First-principles data

InMg$_3$Ni$_2$Rh$_2$ (Fmmm) by PET-MAD-S 1.6 (machine-learned potential) -> lowest Γ-point phonon frequency excluding acoustic modes (imaginary reported as negative) 66.28 1/cm
AuCoSr$_2$N (P4/mmm) by PET-OMat-S (machine-learned potential) -> mean atomic volume 21.1 A^3/atom
SnSb2Se2Te2 (R3m) by rVV10 -> mean atomic volume 31.3 A^3/atom
MnSi$_2$ (P6$_4$22) by DFT (r2SCAN) -> electronic DOS in a window of about ±0.2 eV centered on the Fermi energy 0.273 states/eV per atom, spin polarization near E$_F$ 99.92 %, maximum spin magnetic moment on a single atom 1.195 μ_B
Ba$_3$NP (P6$_3$/mmc) by optPBE-vdW -> mean atomic volume 29.9 A^3/atom
Cd$_5$MgS$_2$Te$_4$ (P3m1), at p = 3 GPa by hybrid DFT (HSE06) -> theoretical E$_{gap}$ 1.12 eV
KCoO2 (P4/nmm) by HISS (remark: not the ground state) -> total magnetic moment per atom 1.00 Bohr magnetons per atom
CoRuTa (P6$_3$/mmc), +3% [0001] uniaxial strain, lateral dimensions fixed by DFT (r2SCAN) -> theoretical E$_{gap}$ 0.00 eV
Al$_2$IrRu$_3$Ti$_2$ (I-4m2) by AM05 -> electronic DOS in a window of about ±0.2 eV centered on the Fermi energy 0.522 states/eV per atom
AlGaNa$_2$O$_4$ (I-4) by TM -> formation energy from the elements -2.26 eV/atom
WNbO$_5$ (Amm2) by DFT (PBEsol) -> mean atomic volume 13.4 A^3/atom
Sn$_2$Pb$_3$Se$_2$Te$_3$ (R3m) by hybrid DFT (HSE06) -> theoretical E$_{gap}$ 0.58 eV
Al$_3$N$_2$P (P3m1), +1.5% [0001]/[11-20] shear strain by DFT (PBEsol) -> theoretical E$_{gap}$ 0.00 eV
Sr2CuO4 (I4/mmm), at 8 GPa by DFT (r2SCAN) -> mean atomic volume 12.2 A^3/atom
Ni$_2$Pt$_7$ (P-31m) by SevenNet-0 (machine-learned potential) -> lowest Γ-point phonon frequency excluding acoustic modes (imaginary reported as negative) 45.07 1/cm
Lu$_2$YF$_3$Br$_6$ (C2/m), uniaxial strain ε = +1% along [001] by PET-OMAD-S+D3(BJ) (machine-learned potential) -> lowest Γ-point phonon frequency excluding acoustic modes (imaginary reported as negative) 31.35 1/cm
GaSnTlF$_6$ (P3) by TASK -> electron band mass 0.87 m_e
AlCoNi (Cmcm) by DFT (PBEsol) (remark: without LO-TO splitting) -> top zone-centre optical mode 365 1/cm
Ir$_2$B$_3$ (P6$_3$/mmc) by DFT (r2SCAN) -> theoretical E$_{gap}$ 0.00 eV
HfGe2 (Cmcm) by PET-MAD-S 1.6 (machine-learned potential) -> mean atomic volume 17.7 A^3/atom [lab value: volume 18.03 Å³/atom (diffraction)]
Pt$_4$Ru (I4/m) by DFT (r2SCAN) -> mean atomic volume 14.9 A^3/atom
SnMo$_3$ (P4/mmm) by AM05 -> mean atomic volume 16.3 A^3/atom
RuAl2 (Fddd), -3% biaxial strain in the (001) plane by PET-MAD-S 1.6 (machine-learned potential) -> mean atomic volume 13.2 A^3/atom
Al$_4$FeMn$_3$ (P4/mmm) by SevenNet-0 (machine-learned potential) -> bulk elastic modulus 146 GPa
HfSi$_3$C$_4$ (R3m) by RPA@r2SCAN -> formation energy from the elements -0.17 eV/atom
Al$_2$AuNb (P4/mmm) by DFT (LDA) -> mean atomic volume 15.8 A^3/atom
AlMoW$_2$ (P4$_2$/mmc) by hybrid DFT (HSE06) -> theoretical E$_{gap}$ 0.00 eV
NbRhGe (F-43m), +1.5% uniaxial strain along [110], other dimensions held by revM11 -> theoretical E$_{gap}$ 5.79 eV
MnCu$_2$SiSe$_4$ (Fmm2) by SevenNet-0 (machine-learned potential) -> bulk elastic modulus 60 GPa
CuPtRuTa (Pmmm) by HISS -> mean atomic volume 14.2 A^3/atom
IrNaSe$_2$ (R3m) by MGGAC -> directionally averaged hole effective mass (harmonic mean) 1.217 m_e
SnCu$_2$Cl$_6$ (R3), ε$_{biax}$ = +3% in the (0001) plane by RS-DDH -> theoretical smallest valence-to-conduction band gap at the same k-point 2.548 eV